First-principles data

compound  symmetry  observed  theory  average volume per atom [Å^3/atom]
hexagonal ThRhP  P-6m2, No. 187  -  DFT (r2SCAN)  19.7
hexagonal RaPdHg  P63/mmc, No. 194  -  DFT-PBE  31.5
trigonal MgPb2H  P-3m1, No. 164  -  DFT (r2SCAN)  21.4
trigonal CdSb2S3Br2  P-3m1, No. 164  -  r2SCAN+rVV10  26.1
rhombohedral Ba2TiPoO6  R-3, No. 148  -  hybrid DFT (HSE06)  14.6
rocksaline MgMoN2  -  volume 9.68 Å³/atom (298 K, diffraction)  DFT (r2SCAN)  9.6
tetragonal BaPd2Al2  I4/mmm, No. 139  -  DFT (r2SCAN)  22.0
orthorhombic SiCH2Br2  Ima2, No. 46  -  r2SCAN+rVV10  18.7
orthorhombic K2MnP2  Ibam, No. 72  -  DFT (r2SCAN)  27.7
monoclinic ZrIBr  P21/m, No. 11  -  PBE+D3  28.2
orthorhombic Zr2HI3Br3  Amm2, No. 38  -  optB86b-vdW  30.8
monoclinic PtRhSe2I2  P2/m, No. 10  -  r2SCAN+rVV10  27.4
Na2NiRuAs2  Ibam  -  DFT (r2SCAN)  18.3
hexagonal CaNiN (calcium nickel nitride)  P-6m2, No. 187  CaNiN (P42/mmc): volume 14.98 Å³/atom (diffraction)  DFT (r2SCAN)  17.8
rhombohedral Mo6Be2C7  R3m, No. 160  -  DFT (r2SCAN)  9.6
cubic LuRh2In  Fm-3m, No. 225  -  DFT (r2SCAN)  17.3